First-principles data

Calculations on Mn₄Pt₂CuAg in C222 (+1% equibiaxial strain in (001)) with PET-OMat-S (machine-learned potential) yield an atomic volume of 15.1 Å³/atom. Calculations on NbTe₄ in P4/mcc (+1.5% equibiaxial strain in (100)) with N12 yield an atomic volume of 28.9 Å³/atom. Experiment gives unstrained NbTe4 (P4/mcc) a volume of 27.67 Å³/atom (diffraction). With PBEsol, we obtain for Mg₂SiGeO₆ in P1 (under uniaxial strain of +0.75% in the [001] direction) (remark: doubtful: it relaxed to a cell whose proportions differ from the given one's by over 8%) an atomic volume of 10.7 Å³/atom. With r2SCAN+D3(BJ), we obtain for TaW₃Se₈ in Imm2 an atomic volume of 20.9 Å³/atom.